Tl-2212 (Tl-2212) by vdW-DF3-opt2 => volume per atom 14.7 Å^3/atom [measured: volume 14.52 Å³/atom (diffraction)]